Calculated properties

We ran CHGNet 0.3.0 (machine-learned potential) on InGaPAs (R3m) (remark: without LO-TO splitting) and found that its maximum zone-center phonon frequency (no LO-TO splitting) is 212 1/cm.

When BaSrSi8O18 (P312) is calculated with WC (remark: doubtful: it includes the strain energy of another functional's geometry), the heat of formation is -2.92 eV atom⁻¹.

We ran rMGGAC on ordered Mg0.5Zn0.5O (Pmmn) (+1.5% biaxial strain parallel to (100), zero out-of-plane strain) and found that its theoretical minimum vertical band gap is 3.582 eV. When Mg0.5Zn0.5O (alloy, P63mc) is measured, the band gap is 4.5 eV (film).

When SrMgC2O6 (R-3) (-2% biaxial strain in the (0001) plane) is calculated with r²SCAN+D3(BJ), the low-frequency dielectric constant is 8.6.

We ran DFT (PBEsol) on B20 RuGe (P213) (+2% uniaxial strain along [111], other dimensions held) (remark: doubtful: the gap is so narrow that the bands may be crossed or inverted) and found that its theoretical electronic band gap is 0.10 eV. Measurements on unstrained RuGe (B20 cubic, P213) find a band gap of 0.15 eV (ceramic, electrical resistivity).

When TaW3Ru2 (Cmm2) is calculated with HISS, the density of states N(E) averaged over approximately EF ± 0.2 eV is 0.590 states/eV per atom.

When PbGe3 (Cmcm) is calculated with r2SCAN meta-GGA (remark: metallic, and in good metals electrons carry most of the heat; the lattice part leaves out scattering by electrons, so may be too high), the lowest q = 0 optical phonon frequency ν_opt (minus sign if imaginary) is 33.78 1/cm, the average lattice thermal conductivity at 300 K is 14.72 W/(m K) and the average lattice thermal conductivity of the isotopically pure crystal at 300 K is 15.18 W/(m K).

When WHfMoO6 (P312) is calculated with DFT-LDA, the density of states N(E) averaged over approximately EF ± 0.2 eV is 0.599 states/eV per atom and the maximum local spin moment is 0.000 μ_B.

We ran rev-vdW-DF2 on CaLi2S2 (P-3m1) and found that its electron effective mass m* is 0.71 m_e.

When YSbO4 (I4_1/amd) is calculated with DFT (PBEsol), the low-frequency dielectric constant is 12.3.

When LiCaN (P4_2/mmc) is calculated with PET-OMat-S (machine-learned potential), the cell volume per atom is 15.5 Å3/atom.

We ran EAM (force field) on Ti5Al2 (C2/m) (at 3 GPa) (remark: doubtful: it relaxed to a cell whose proportions differ from the given one's by over 8%) and found that its cell volume per atom is 16.7 Å3/atom.

We ran HSE12 on WMn2Ga (Fm-3m) and found that its density of states N(E) averaged over approximately EF ± 0.2 eV is 0.364 states/eV per atom, its spin polarisation of the electronic states near the Fermi level is -41.19 % and its maximum local spin moment is 3.975 μ_B.

We ran r2SCAN meta-GGA on Al4NPSbAs (I-4) (remark: doubtful) and found that its electron effective mass m* is 0.29 m_e.

We ran mBEEF on LiGaSi (P6_3/mmc) (remark: doubtful: the gap is so narrow that the bands may be inverted) and found that its electron effective mass m* is 0.11 m_e.

We ran SevenNet-l3i5 (machine-learned potential) on In3GaSbPAs2 (Cm) and found that its bulk modulus B0 is 47 GPa.